First-principles data

Experimentally, HfO2 (P21/c) has a volume of 11.53 Å³/atom (diffraction). With PET-OMat-S (machine-learned potential), we obtain for tetragonal HfO2 (space group P4_2/nmc) an average volume per atom of 11.2 Å3/atom.
Calculations on monoclinic Bi4AsO4Br (space group C2/m) (-2% [100] uniaxial strain) with SevenNet-0 (machine-learned potential) yield an average volume per atom of 19.5 Å3/atom.
With SevenNet-0 (machine-learned potential), we obtain for rhombohedral ScAgGe2O6 (space group R-3) an average volume per atom of 14.2 Å3/atom.
With LDA, we obtain for tetragonal NbAlSr2O6 (space group P4/mmm) an average volume per atom of 11.6 Å3/atom.